Calculated properties

Crystal; Symmetry; Theory; Cell volume per atom [Å^3/atom]; measured
Al4 La3 Pt2; C2/m; DFT (r2SCAN); 24; -
ordered SrPt2Ga0.5Al1.5; P-4m2; DFT (r2SCAN); 20; -
Ba1 In4 Pt4; P4_2/nmc; DFT (r2SCAN); 23; -
Nb3 Se6 Sn1; P6_322; DFT (r2SCAN); 24; -
Ga2 S2 Se1; Cc; DFT (r2SCAN); 23; -
Cs1 F5 Mn1 Rb1; Pmmm; r²SCAN+U; 20; -
Nb2RuB2; P4/mbm; DFT (r2SCAN); 12; -
Y8AsP3Te4; R-3m; r²SCAN+rVV10; 26; -
C1 Nb1 Ti2; C2/m; DFT (r2SCAN); 14; -
Ag4 Sn2 Sr1; P4_2/mnm; DFT (r2SCAN); 23; -
Pd3 Sc1 Sn4 Sr2; P-4m2; DFT (r2SCAN); 24; -
B5 Ba1 F3 O7; Cmc2_1; DFT (r2SCAN); 12; -
Fe1 Mg30 O32 Sr1; P4/mmm; r²SCAN+U; 10; -
Ce2 Hg1 Rb3 S6; C2/m; r²SCAN+rVV10; 28; -
Br4 Cs1 O1 V1; C2; r²SCAN+rVV10; 30; -
Al3 Au1 Pd2; P4/mmm; DFT (r2SCAN); 15; -
C19H18O3; P-1; r²SCAN+rVV10; 9; -
C9H7NO4; P2_1; r²SCAN+rVV10; 9; volume 9.94 Å³/atom (130 K, diffraction)
Al1 Nb1 Rh2; P4/mmm; DFT (r2SCAN); 14; -
Ag2 K2 Te4 Ti1; C222; r²SCAN+rVV10; 32; -
Zr3GaO; Cmcm; DFT (r2SCAN); 17; -
Br2 La1 Rb1 Te1; Cmcm; r²SCAN+rVV10; 39; -
Br12 La7 N1; R-3; r²SCAN+rVV10; 32; -
O6 Pm2 Rb3 Sm1; C2/m; DFT (r2SCAN); 18; -